Computed values

| compound | symmetry | system | expt. | functional | remark | result |
|---|---|---|---|---|---|---|
| GaVC2 | #160 | neutral vanadium-on-Ga antisite, 28-atom cell | - | DFT (LDA) | - | calculated largest gap near EF 0.725 eV; calculated energy gap between occupied and unoccupied states 0.000 eV |
| SnGe3SSe3 | Pm | neutral Sn-on-Se antisite (next to 3 Ge), 32-atom cell | - | DFT-PBE | - | calculated largest gap near EF 0.207 eV; calculated energy gap between occupied and unoccupied states 0.112 eV |
| SnSi3C4 | #160 | point defect Ge_{Sn}, 1 in 4 | - | DFT (r2SCAN) | - | calculated largest gap near EF 0.967 eV; calculated energy gap between occupied and unoccupied states 0.967 eV |
| ScGa2AlO6 | #8 | - | - | hybrid DFT (HSE06) | - | calculated largest gap near EF 5.208 eV; calculated energy gap between occupied and unoccupied states 5.208 eV |
| GaAlN2 | Pmc21 | - | - | DFT-PBE | - | calculated largest gap near EF 3.130 eV; calculated energy gap between occupied and unoccupied states 3.130 eV |
| LaCuOSe | #129 | - | band gap = 2.8 eV (direct) | RPBE | - | calculated largest gap near EF 1.670 eV; calculated energy gap between occupied and unoccupied states 1.670 eV |
| ZnIn6GeN8 | P3m1 | neutral N vacancy (site 3 of 4), 32-atom cell | - | PW91 | - | calculated largest gap near EF 0.497 eV; calculated energy gap between occupied and unoccupied states 0.000 eV |
| GaAl2N3 | #156 | - | GaAl2N3 (alloy, P63mc): band gap = 4.87 eV (film, optical transmittance and reflectance) | B3LYP | - | calculated largest gap near EF 4.759 eV; calculated energy gap between occupied and unoccupied states 4.759 eV |
| BaCaW2O8 | #5 | point defect Cl_{O} (site 2 of 2), 1 in 16 | - | HSE06@PBE | - | calculated largest gap near EF 3.282 eV; calculated energy gap between occupied and unoccupied states 2.181 eV; net spin magnetic moment per cell 1 μB; maximum site-projected spin moment 0.640 μB |
| Pb2ZrTiO6 | #107 | point defect Bi_{Pb}, 25% Bi | - | PBE0 | doubtful: the moment doesn't fit the electron count, so bands are partly filled on this k-mesh | calculated largest gap near EF 2.631 eV; calculated energy gap between occupied and unoccupied states 0.000 eV; net spin magnetic moment per cell 0.750 μB; maximum site-projected spin moment 0.416 μB |
| In2GaAlO6 | #187 | point defect Ga_{In}^{0}, 30-atom cell | - | HSE06@PBE | - | calculated largest gap near EF 3.089 eV; calculated energy gap between occupied and unoccupied states 3.089 eV |
| HfZrO4 | #115 | point defect V_{Hf}^{0}, 24-atom cell | - | HSE06@PBE | - | calculated largest gap near EF 3.201 eV; calculated energy gap between occupied and unoccupied states 1.437 eV; net spin magnetic moment per cell 4 μB; maximum site-projected spin moment 0.409 μB |